Simulation summary

Al2BP2As in P3m1, #156, silicon dopant on an aluminum site (SiAl) (site 4 of 4), 1/16 substitution
functional: DFT-r2SCAN
ΔE_sub: 1.46 eV

Cd2MgCl6, neutral chlorine vacancy (VCl) (next to 1 Cd and 2 Mg) in a sheet, 27-atom supercell
functional: DFT-HSE06
remark: doubtful
ionization energy: 5.53 eV

Ni3CaO4 in Pm-3n, #223, neutral nickel vacancy (VNi), pure-element reservoirs, 32-atom supercell
functional: DFT (LDA)
remark: doubtful: it includes the strain energy of another functional's geometry
defect formation enthalpy ΔHf: 2.05 eV

Bi2Pd4Ba in P42/mnm, #136, antimony dopant on a bismuth site (SbBi), 1/8 substitution
functional: vdW-DF3-opt2
N(E) within ~0.4 eV of EF: 0.568 states/eV per atom

Al4CoRhRu2 in R3m, #160, (11-20) surface, 4.2 Å thick layer
functional: DFT-HSE06
net spin moment: 0.29 μ_B/atom

tetragonal perovskite NbKO3, calcium dopant on a potassium site (CaK), 25% Ca substitution
functional: WC
remark: doubtful
M_tot per cell: 0.000 Bohr magnetons
highest spin magnetic moment among all atomic sites: 0.000 Bohr magnetons

KLiZnO2 in C2/m, Fe substituting for Zn, 1 in 6
functional: PBE0
theoretical E_LUMO − E_HOMO: 2.973 eV
M_tot per cell: 4 Bohr magnetons
highest spin magnetic moment among all atomic sites: 3.548 Bohr magnetons

ordered W0.5Mo0.5Pt2, (110)-oriented slab, thickness ≈ 8 Å
functional: DFT-r2SCAN
theoretical band gap: 0.00 eV

VK2Cl3F in Immm, #71
functional: DFT-PBEsol
remark: not the ground state
lowest zone-center optical phonon frequency (negative if imaginary): 58.30 1/cm

Al2Ca2O5 in Ima2, #46, molybdenum dopant on an aluminum site (MoAl) (6-fold site), 1/8 substitution
functional: DFT-r2SCAN
theoretical E_LUMO − E_HOMO: 1.952 eV

Sn2TaSSe5 in P3m1, #156, lead dopant on a tin site (PbSn) (next to 6 Se), 1/8 substitution
functional: optB88-vdW
remark: doubtful: it includes the strain energy of another functional's geometry
ΔE_sub: 0.80 eV

TiO2 in P63/mmc, #194
functional: SevenNet-l3i5+D3(BJ) (machine-learned potential)
atomic volume: 24.6 Å³/atom
observed: TiO2 (P42/mnm): volume = 10.41 Å³/atom (diffraction)

Sr3ScTi2O9 in P-3m1, neutral Sr vacancy (site 1 of 2), 30-atom cell
functional: DFT-r2SCAN
average outward breathing displacement of the defect's nearest neighbours: 0.044 angstrom
displacement d_max of the most displaced host atom: 0.109 angstrom

TiBaO3 in C2/m, #12, (100) surface, 12.9 Å thick layer
functional: DFT-PBEsol
theoretical minimum direct band gap: 3.357 eV
observed: bulk TiBaO3 (P4mm): smallest direct gap = 3.05 eV (298 K, optical absorption)

Ag2AuSiSe4 in I-42m, #121, (100) surface, 5.8 Å thick layer
functional: BEEF-vdW
remark: doubtful: it includes the strain energy of another functional's geometry
surface energy: 0.29 J/m2

TiNi in P21/m, #11, (001) surface, 13.9 Å thick layer
functional: HSE12s
remark: doubtful: it includes the strain energy of another functional's geometry
surface energy: 1.94 J/m2

ordered Ge0.5Si0.5O2 in Pmmm, #47
functional: GW (G0W0 from HSE06)
theoretical band gap: 6.69 eV

VHf2Te6 in P-1, #2, chromium dopant on a vanadium site (Cr_V), 1/4 substitution
functional: rVV10
lattice constant a: 3.917 angstrom
cell length b: 8.306 angstrom
c lattice constant: 9.072 angstrom
mean distance between the dopant and its 6 nearest neighbours: 2.788 angstrom
relative change in volume per atom: 0.093 %

ordered In0.6Al0.4P0.2Sb0.8 in R3m, #160, tin dopant on an antimony site (SnSb) (site 2 of 4), 1/16 substitution
functional: DFT-r2SCAN
lattice constant a: 4.424 angstrom
c lattice constant: 54.57 angstrom
mean distance between the dopant and its 4 nearest neighbours: 2.775 angstrom
relative change in volume per atom: -0.106 %

Nb14PtSn in Cmmm, neutral Sn-on-Nb antisite (site 5 of 6), 32-atom cell, from the pure elements
functional: r2SCAN+SOC
remark: doubtful: it includes the strain energy of another functional's geometry
defect formation enthalpy ΔHf: -0.20 eV

Sc3NO3 in P21/m
functional: r2SCAN+D3(BJ)-ATM
theoretical largest gap near EF: 1.588 eV
theoretical E_LUMO − E_HOMO: 1.588 eV

ordered InAs0.25Sb0.75 in C2/m, #12, (010) surface, 8.3 Å thick layer
functional: DFT-r2SCAN
N(E) within ~0.2 eV of EF: 0.500 states/eV per atom

Pb2CGe in R3m, #160
functional: DFT (LDA)
N(E) within ~0.2 eV of EF: 0.248 states/eV per atom
⟨vF⟩: 5.554 10⁵ m/s

Sn3Pb3SeTe5 in P2/m, #10
functional: DFT-r2SCAN
lattice constant a: 7.844 angstrom
cell length b: 4.518 angstrom
c lattice constant: 11.09 angstrom
D_calc: 7.159 g cm⁻³
average nearest-neighbor distance ⟨dNN⟩: 3.168 angstrom
β (conventional cell): 90.22 degrees